Computed values

Formula; Space group; Case; Theory; Remark; Result; measured
P; Cmce, orthorhombic; (010) biaxial strain, ε = +0.5%; PBE+D3(BJ); -; volume 17.8 Å³/atom; unstrained P (Cmce): volume 19.03 Å³/atom (293 K, diffraction)
A-La2O3; -; ε_[1-100] = -1%, uniaxial; r2SCAN+D3(BJ)-ATM; doubtful; electron band mass 1.38 m₀; -
double perovskite AlLiNa2H6; -; ε_[110] = +2%, uniaxial; r2SCAN meta-GGA; -; calculated smallest direct gap 3.468 eV; -
zinc blende GaSb; -; ε_[111] = +3%, uniaxial; DFT (PBEsol); -; softest optical mode frequency at q = 0 (negative if unstable) 209.0 cm⁻¹; -